CaAg (Cmcm): theory against experiment

Melting point
- experiment: 939 K
- experiment: 938 K (Congruent melting point)
- calculated, r²SCAN: 904.8 K
- calculated, GGA-PBEsol: 906.2 K

Formation energy
- experiment: -56 kJ/mol, or -0.2902 eV/atom (formation enthalpy, alpha-TlI type, solution calorimetry)
- experiment: -56 kJ/mol, or -0.29 eV per atom (formation enthalpy, by solution calorimetry)
- calculated, PBE+D3(BJ): -0.284 eV/atom
- calculated, HSE06: -0.286 eV/atom
- calculated, PET-OMat-S (machine-learned potential): -0.342 eV/atom
- calculated, MACE-MPA-0 (machine-learned potential): -0.341 eV/atom
- calculated, PET-MAD-S 1.6 (machine-learned potential): -0.308 eV/atom
- calculated, GGA-PBEsol: -0.307 eV/atom
- calculated, AM05: -0.282 eV/atom
- calculated, LDA: -0.339 eV/atom
- calculated, r2SCAN+rVV10: -0.282 eV/atom
- calculated, PET-OMAD-S (machine-learned potential): -0.305 eV/atom
- calculated, GGA-PBE: -0.339 eV/atom
- calculated, the RPA on formation and cohesion (on r2SCAN's orbitals): -0.26 eV/atom
- calculated, r²SCAN: -0.306 eV/atom
- calculated, optB88-vdW: -0.409 eV/atom

Volume
- experiment: 27.22 Å³/atom (diffraction)
- calculated, optB88-vdW: 26.4 Å³/atom
- calculated, HSE06: 27.77 Å³/atom
- calculated, AM05: 26.3 Å³/atom
- calculated, GGA-PBE: 27.41 Å³/atom
- calculated, PET-OMat-S (machine-learned potential): 27.38 Å³/atom
- calculated, PET-MAD-S 1.6 (machine-learned potential): 26.79 Å³/atom
- calculated, the RPA on the volume (on r2SCAN's orbitals): 26.5 Å³/atom
- calculated, r²SCAN: 26.8 Å³/atom
- calculated, r2SCAN-L: 26.86 Å³/atom
- calculated, LDA: 24.68 Å³/atom
- calculated, PET-OMAD-S (machine-learned potential): 25.71 Å³/atom
- calculated, vdW-DF-C09: 25.59 Å³/atom
- calculated, r2SCAN+SOC: 26.8 Å³/atom
- calculated, GGA-PBEsol: 25.86 Å³/atom